AuLuOsY (F-43m, #216) by PBEsol -> lowest zone-centre optic mode frequency (negative when imaginary) 84.92 1/cm
TaRhRu2 (P4/mmm) by PBEsol -> lowest zone-centre optic mode frequency (negative when imaginary) 131.6 1/cm
t-tellurium by PET-OMat-S (machine-learned potential) -> lowest zone-centre optic mode frequency (negative when imaginary) 78.51 1/cm
F<sub>4</sub>ScTl (P4/mmm, #123), +2% strain applied along the [001] axis by PBEsol -> lowest zone-centre optic mode frequency (negative when imaginary) -65.69 1/cm, ε<sub>∞</sub> (isotropic average) 2.754, long-wavelength refractive index n<sub>∞</sub> averaged over polarisation directions 1.659, optical birefringence (extraordinary minus ordinary) -0.026
anatase TiO2 (I41/amd), +1% uniaxial strain along [110] by PBE -> lowest zone-centre optic mode frequency (negative when imaginary) 106.7 1/cm
HfSSe (C2/m, #12) by PBE+D3(BJ) -> lowest zone-centre optic mode frequency (negative when imaginary) 56.43 1/cm
SbVC2, sheet, +1.2% biaxial strain in its plane by PET-MAD-S 1.6 (machine-learned potential) -> lowest zone-centre optic mode frequency (negative when imaginary) 103.9 1/cm
AgPt<sub>2</sub>Zn (P4/mmm, #123), under biaxial strain of -3% in the (001) plane by PBEsol -> lowest zone-centre optic mode frequency (negative when imaginary) 98.42 1/cm
TaTiW<sub>2</sub> (Pmmm, #47) by PET-MAD-S 1.6 (machine-learned potential) -> lowest zone-centre optic mode frequency (negative when imaginary) 113.5 1/cm
hexagonal PtSn, -3% strain along the [11-20] axis, no transverse cell relaxation by MACE-MPA-0 (machine-learned potential) -> lowest zone-centre optic mode frequency (negative when imaginary) 84.39 1/cm
NbP (P-6m2), +0.5% biaxial strain in the (0001) plane by PET-OMAD-S (machine-learned potential) -> lowest zone-centre optic mode frequency (negative when imaginary) 359.1 1/cm
C<sub>4</sub>Nb<sub>2</sub>TaW (R3m, #160) by PET-OMAD-S (machine-learned potential) -> lowest zone-centre optic mode frequency (negative when imaginary) 77.07 1/cm
MgZnSi4O10 (Amm2) by SevenNet-0 (machine-learned potential) -> lowest zone-centre optic mode frequency (negative when imaginary) 119.6 1/cm
gallium mononitride, +2% strain applied along the [1-100] axis by PBE -> lowest zone-centre optic mode frequency (negative when imaginary) 137.0 1/cm, ε<sub>∞</sub> (isotropic average) 6.085, long-wavelength refractive index n<sub>∞</sub> averaged over polarisation directions 2.467; vs experiment: unstrained GaN (P63mc): refractive index = 2.32 (at 1550 nm); unstrained GaN (wurtzite, P63mc): electronic permittivity = 5.35 (high-frequency)
ordered AlP<sub>0.5</sub>As<sub>0.5</sub> (P-4m2, #115), shear strain of +3% between the [001] and [110] directions by PBE -> lowest zone-centre optic mode frequency (negative when imaginary) 87.22 1/cm, ε<sub>∞</sub> (isotropic average) 8.851
tetragonal BiLaOS<sub>2</sub>, +1.5% strain applied along the [110] axis by r²SCAN+rVV10 -> lowest zone-centre optic mode frequency (negative when imaginary) -102.3 1/cm
Br<sub>2</sub>PPbSc (P-6m2, #187) by LDA -> lowest zone-centre optic mode frequency (negative when imaginary) -100.2 1/cm
GaAlP2 (P3m1) by PBE -> lowest zone-centre optic mode frequency (negative when imaginary) 90.04 1/cm, ε<sub>∞</sub> (isotropic average) 9.303, long-wavelength refractive index n<sub>∞</sub> averaged over polarisation directions 3.050
Ga<sub>4</sub>N<sub>6</sub>ScY (Cm, #8) by SevenNet-l3i5 (machine-learned potential) -> lowest zone-centre optic mode frequency (negative when imaginary) 122.0 1/cm
HfZrN2 (P4/mmm) by BLYP -> lowest zone-centre optic mode frequency (negative when imaginary) 166.2 1/cm
AlB2-type hafnium diboride, (0001) biaxial strain, ε<sub>∥</sub> = +2.4%, ε<sub>⊥</sub> = 0 by PBEsol -> lowest zone-centre optic mode frequency (negative when imaginary) 428.1 1/cm
Al<sub>7</sub>Pb (P4/mmm, #123) by PET-OMat-S (machine-learned potential) -> lowest zone-centre optic mode frequency (negative when imaginary) 64.81 1/cm
lutetium(III) fluoride (P-3m1, #164) by PBEsol -> lowest zone-centre optic mode frequency (negative when imaginary) 144.1 1/cm, ε<sub>∞</sub> (isotropic average) 2.413; vs experiment: LuF3 (Pnma): electronic permittivity = 2.453 (along c, 295 K, polarized infrared reflectance)
Y2TiCoO6 (Fm-3m) by SevenNet-l3i5 (machine-learned potential) -> lowest zone-centre optic mode frequency (negative when imaginary) -320.3 1/cm